Calculated properties

Ga<sub>5</sub>InN<sub>6</sub> (space group R3)
functional: PBEsol0
calculated smallest direct gap: 3.235 eV

ZnSiO<sub>3</sub> (space group Cm), under biaxial strain of +2% in the (001) plane
functional: HSE06@PBE
calculated smallest direct gap: 2.937 eV

Mg<sub>5</sub>S<sub>2</sub>Se<sub>3</sub> (space group I-4m2)
functional: optB86b-vdW
calculated smallest direct gap: 2.767 eV

TiSi<sub>2</sub>O<sub>6</sub> (space group C222), pressurized to 2 GPa
functional: PW91
calculated smallest direct gap: 4.407 eV

CuF<sub>2</sub> (space group Pbca)
functional: HSEsol
calculated smallest direct gap: 4.822 eV
largest spin moment on one atom: 0.806 μB
measured: CuF2 (monoclinic distorted rutile, P21/c): ordered moment 0.75 μB (for Cu, neutron powder diffraction)

SnGeS<sub>4</sub>, two-dimensional structure
functional: HSE06+D3(BJ)
calculated smallest direct gap: 1.993 eV

Zr<sub>3</sub>HfO<sub>8</sub> (space group P-4m2), under biaxial strain of -2% in the (001) plane
functional: GGA-PBEsol
calculated smallest direct gap: 4.235 eV

ZrSSe, two-dimensional structure
functional: WC
calculated smallest direct gap: 1.196 eV

InGaO<sub>3</sub> (space group C2/m)
functional: GGA-PBE
calculated smallest direct gap: 1.478 eV
measured: band gap 3.3 eV (β-Ga2O3 type, approximate)

SiWO<sub>5</sub> (space group Pm), under biaxial strain of +1.5% in the (001) plane
functional: HSE06@PBE
calculated smallest direct gap: 4.171 eV

MgZnSn<sub>2</sub>O<sub>6</sub> (space group R3)
functional: HSE06 hybrid DFT
calculated smallest direct gap: 3.642 eV

InGa5P3As3 (space group Pm), +2% uniaxial strain along [001]
functional: PBE0@PBE
calculated smallest direct gap: 2.031 eV

MgCdS2 (space group P3m1), +3% uniaxial strain along [11-20]
functional: HSE06@PBE
calculated smallest direct gap: 2.759 eV

MgCdSSe (space group P3m1), +1.2% uniaxial deformation along [11-20]
functional: PBE0@PBE
calculated smallest direct gap: 3.328 eV

PX-phase PbTiO<sub>3</sub>, (110) biaxial strain, ε<sub>∥</sub> = -2.25%, ε<sub>⊥</sub> = 0
functional: r2SCAN meta-GGA
calculated smallest direct gap: 2.819 eV

InGaAlAs<sub>3</sub> (space group P3m1), shear strain of +3.6% between the [0001] and [11-20] directions
functional: GGA-PBEsol
remark: doubtful: the gap is so narrow that the bands may be crossed or inverted
calculated smallest direct gap: 0.117 eV

cubic MgZrF<sub>6</sub>, pressurized to 5 GPa
functional: HSE06@PBE
calculated smallest direct gap: 9.678 eV

CdF<sub>2</sub> (space group Pnma)
functional: DFT-LDA
calculated smallest direct gap: 2.575 eV
measured: CdF2 (Fm-3m): smallest direct gap 8.4 eV

NaTlZn<sub>2</sub>F<sub>6</sub> (space group Pmm2), pressurized to 5 GPa
functional: GGA-PBE
calculated smallest direct gap: 4.320 eV

MgHgCl<sub>4</sub> (space group P-4m2), pressurized to 2 GPa
functional: GW (G0W0@PBE)
calculated smallest direct gap: 3.984 eV

TaVO5 (space group I4mm), on the lattice of TaNbO5
functional: HSE06 hybrid DFT
calculated smallest direct gap: 1.153 eV

B<sub>2</sub>NP (space group P3m1), [0001] axis strained by +3%, remaining dimensions unchanged
functional: WC
calculated smallest direct gap: 0.757 eV

HfZrO<sub>4</sub> (space group Pc)
functional: GGA-PBEsol
calculated smallest direct gap: 3.738 eV

beta-tridymite SiO<sub>2</sub> (space group P6<sub>3</sub>/mmc), under biaxial strain of -2.4% in the (0001) plane
functional: PBE+D3
calculated smallest direct gap: 5.311 eV
measured: unstrained SiO2 (P42/mnm): optical gap 8.75 eV (single crystal, 290 K, optical absorption threshold)

Al<sub>2</sub>SbAs (space group R3m)
functional: GW (G0W0@PBE)
calculated smallest direct gap: 1.214 eV

MgCdGe<sub>2</sub>O<sub>4</sub> (space group Pm), in the unit cell of MgCdSn<sub>2</sub>O<sub>4</sub>
functional: r2SCAN+rVV10
calculated smallest direct gap: 1.531 eV

CdTe
functional: GGA-PBE
calculated smallest direct gap: 0.564 eV
measured: band gap 1.47 eV (300 K)

MoSTe (space group R3m)
functional: optB88-vdW
calculated smallest direct gap: 1.266 eV

AgBiSeTe (space group R3m), under biaxial strain of -1.2% in the (11-20) plane
functional: HSE06@PBE
calculated smallest direct gap: 1.483 eV

fluorite-type SnO2 (space group Fm-3m)
functional: LDA (VWN)
remark: doubtful: the gap is so narrow that the bands may be crossed or inverted
calculated smallest direct gap: 1.444 eV
measured: SnO2 (P42/mnm): band gap 3.7 eV (n-type)

gamma-Ge<sub>3</sub>N<sub>4</sub> (space group Fd-3m)
functional: rev-vdW-DF2
calculated smallest direct gap: 2.119 eV

In<sub>4</sub>GeO<sub>8</sub> (space group C2/m)
functional: GGA-PBE
calculated smallest direct gap: 1.113 eV